1. Rh3ReAs4 (space group Pm), +2% biaxial strain in the (001) plane, other dimensions held: HSEsol calculated bandgap energy 0.00 eV
2. Ti2V4Pd3 (space group Fmm2), +3% shear strain between [010] and [001]: hybrid DFT (HSE06) calculated bandgap energy 0.00 eV
3. 3R-GaSe, 3 GPa: HSE06+D3 calculated bandgap energy 1.58 eV; vs measured: GaSe (R3m) at ambient pressure: band gap = 2.01 eV (295 K, photoluminescence peak)
4. InZr3N2 (space group P6_3/mmc, no. 194), 16 GPa: hybrid DFT (HSE06) calculated bandgap energy 0.00 eV
5. perovskite KMgF3 (space group Pm-3m): TPSS calculated bandgap energy 7.43 eV
6. InAlHgS2Te2 (space group C2, no. 5): HSE06@PBE calculated bandgap energy 1.51 eV
7. Ga2AlAs3 (space group I-4m2), -2.4% biaxial strain in the (001) plane: GW (G₀W₀@PBE) calculated bandgap energy 1.72 eV
8. AgS2TaO7 (space group Cmcm, no. 63), +0.8% isotropic strain within the (100) plane: optB88-vdW calculated bandgap energy 2.25 eV